{"formula": "tetragonal barium peroxide", "sg": "#139", "xc": "r²SCAN", "remark": "without LO-TO splitting", "top optical phonon [cm⁻¹]": 911, "measured": "highest zone-centre phonon 843 cm⁻¹ (powder, Raman)"}
{"formula": "beta-Sn", "sg": "I41/amd", "xc": "r²SCAN", "remark": "without LO-TO splitting", "top optical phonon [cm⁻¹]": 127, "measured": "highest zone-centre phonon 125.1 cm⁻¹ (beta-Sn, body-centred tetragonal, 300 K, Raman scattering)"}